Calculated properties

Ca2HfRuO6 (calcium hafnium ruthenium oxide) (space group #87) was studied in rSCAN, where its magnetization M equals 0.2 μB per atom.

BaAlSi (barium aluminum silicide) (space group P$\bar{6}$m2, no. 187) was studied in DFT-PBEsol, where its near-Fermi-level density of states (DOS, window half-width ≈ 0.2 eV) equals 0.569 states/eV per atom and its mean Fermi velocity ⟨v$_F$⟩ equals 4.282 10⁵ m/s.

Within DFT-r2SCAN, As2 Ga3 In3 P4 (space group Cm, no. 8) (remark: doubtful: it includes the strain energy of another functional's geometry) is found to have a formation energy from the elements of -0.4 eV/atom.

A two-dimensional (2D) nanosheet of S5 Se3 Sn4 was studied in DFT-PBEsol, where its lattice constant a equals 3.703 Å, its b equals 12.79 Å, its mean NN distance equals 2.600 Å, its thickness t measured between outermost atomic centres equals 3.379 Å and its Sn–neighbour distance averaged over the 6 closest atoms equals 2.620 Å.

The (110) surface plane of half-Heusler yttrium platinum antimonide (6.9 Å thin film) was studied in PET-MAD-S 1.6 (machine-learned potential), where its surface formation energy equals 1.2 J/m^2.

Within DFT-PBEsol, the (110) surface plane of intermetallic Li$_2$PdAl (space group F$\bar{4}$3m, no. 216) (8.6 Å thin film) is found to have an electron work function of 4.0 eV.

Within DFT-PBEsol, the (10$\bar{1}$0) surface plane of TiMoN$_2$ (titanium molybdenum nitride) (space group P$\bar{3}$m1, no. 164) (4.9 Å thin film) is found to have an electron work function of 4.4 eV.

Within DFT (LDA), Mo3 Se5 Te3 W1 (space group P3m1, no. 156) is found to have a computed largest eigenvalue gap in the neighborhood of the Fermi level of 0.448 eV and a computed occupied-unoccupied gap of 0.448 eV.

Within DFT (LDA), a two-dimensional (2D) nanosheet of vanadium diselenide (VSe$_2$) (space group P$\bar{3}$m1, no. 164) (1 ML) (remark: not the ground state) is found to have a near-Fermi-level density of states (DOS, window half-width ≈ 0.2 eV) of 0.838 states/eV per atom, a spin polarization ratio near the Fermi energy of -4.21 % and a maximum local spin moment of 0.115 Bohr magnetons.

A two-dimensional (2D) nanosheet of Se1 Te1 W1 (space group P6$_3$mc, no. 186) (1 ML) was studied in HSE03 (remark: doubtful: the step to a band edge, which was taken from another method's bands, may not hold here), where its valence band maximum below the vacuum level equals 4.8 eV.

A neutral hafnium monovacancy in a sheet of Hf2 S4 Te2 Zr1 (simulation box of 36 atoms) was studied in HSE06@PBE, where its conduction band minimum below the vacuum level equals 5.8 eV.

Co1 Ge1 Ir1 Si1 (space group P2$_1$, no. 4) was studied in MACE-MPA-0 (machine-learned potential), where its incompressibility equals 140 GPa.

The (110) surface plane of Cs$_2$PdF$_6$ (cesium palladium fluoride) (space group Fm$\bar{3}$m, no. 225) (9.5 Å thin film) was studied in DFT-PBEsol, where its valence band maximum below the vacuum level equals 7.1 eV.

Within DFT-r2SCAN, the (100) surface plane of As1 N1 Ru1 (space group Pmn2$_1$, no. 31) (4.2 Å thin film) is found to have an electron work function of 4.7 eV.

Within DFT-PBEsol, a gallium-on-silicon substitution (next to 5 Ge and 5 W) in Ge1 Si1 W1 (space group Cm, no. 8) (substituted fraction x = 1/12) is found to have a near-Fermi-level density of states (DOS, window half-width ≈ 0.4 eV) of 0.222 states/eV per atom.

Within MEAM (force field), the (100) surface plane of intermetallic NiCu (space group C2/m, no. 12) (8.1 Å thin film) is found to have a surface formation energy of 1.3 J/m^2.

A neutral lithium monovacancy (5-fold site) in Li$_4$AgF$_5$ (lithium silver fluoride) (space group C2/m, no. 12) (simulation box of 30 atoms) was studied in DFT-PBEsol, where its mean outward relaxation of the nearest neighbours around the defect equals 0.151 Å and its largest displacement magnitude among host-lattice atoms equals 0.222 Å.

Within PW91, the (100) surface plane of anatase hafnium oxide (8.0 Å thin film) is found to have a valence band maximum below the vacuum level of 6.7 eV.

The (001) surface plane of zinc metastannate (ZnSnO$_3$) (space group C2/m, no. 12) (15.1 Å thin film) was studied in DFT-PBE (remark: doubtful: it includes the strain energy of another functional's geometry), where its surface formation energy equals 0.8 J/m^2.

The (110) surface plane of vanadium (V) (space group Im$\bar{3}$m, no. 229) (6.3 Å thin film) was studied in EAM (force field), where its surface formation energy equals 2.1 J/m^2. Experimentally, V (bcc, Im-3m) has a mean surface energy of 2.5 J/m².

Within PBEsol+D3, the (11$\bar{2}$0) surface plane of LaAuO$_2$ (lanthanum gold oxide) (space group R$\bar{3}$m, no. 166) (7.8 Å thin film) is found to have a conduction band minimum below the vacuum level of 1.4 eV.

BaSrAg$_4$As$_4$ (barium strontium silver arsenide) (space group I4$_1$/amd, no. 141) was studied in DFT-r2SCAN, where its near-Fermi-level density of states (DOS, window half-width ≈ 0.4 eV) equals 0.310 states/eV per atom.

Within DFT-PBE, the (110) surface of SnGe (space group F-43m) (6.6 Å film, hydrogen-capped) is found to have a computed electronic band gap of 0.8 eV.

Within DFT (LDA), the (100) surface plane of C54-titanium disilicide (6.0 Å thin film) (remark: doubtful: it includes the strain energy of another functional's geometry) is found to have a surface formation energy of 2.5 J/m^2.

Within WC, the (110) surface plane of bcc niobium (7.0 Å thin film) is found to have a near-Fermi-level density of states (DOS, window half-width ≈ 0.2 eV) of 1.395 states/eV per atom.

Within HSE06@PBE, the (110) surface of zinc-blende AlAs (space group F-43m) (10.0 Å film) is found to have a conduction band minimum below the vacuum level of 4.4 eV. When AlAs (F-43m) is measured, the electron affinity is 3.56 eV.

The (100) surface of TiNbSi2 (space group Immm) (3.6 Å film) was studied in DFT-PBEsol, where its electron work function equals 3.7 eV.

The (11$\bar{2}$0) surface plane of alumina (Al$_2$O$_3$) (space group R$\bar{3}$, no. 148) (9.6 Å thin film) was studied in DFT-PBEsol, where its surface formation energy equals 1.9 J/m^2. As measured, Al2O3 (phase not stated) has a mean surface energy of 0.905 J/m² (polycrystal).

Within PBEsol0, SrPbTi$_2$O$_6$ (strontium lead titanium oxide) (space group Pmm2, no. 25) is found to have a computed largest eigenvalue gap in the neighborhood of the Fermi level of 4.080 eV and a computed occupied-unoccupied gap of 4.080 eV. In experiments on Pb0.5Sr0.5TiO3 (alloy), the optical gap is 3.55 eV (film).

The (100) surface plane of MnP-type platinum monogermanide (space group Pnma, no. 62) (8.6 Å thin film) was studied in DFT-PBEsol, where its electron work function equals 4.9 eV.

Within DFT-PBEsol, Al2 Cl3 Ga2 P3 (space group C2, no. 5) (remark: without LO-TO splitting) is found to have a highest optical phonon frequency at Γ of 434 cm^-1.

Within rVV10, a two-dimensional (2D) nanosheet of 3R-molybdenum disulfide (1 ML) is found to have a valence band maximum below the vacuum level of 6.1 eV. When MoS2 (2H monolayer, P63/mmc) is measured, the ionisation energy is 6.02 eV (monolayer, UPS).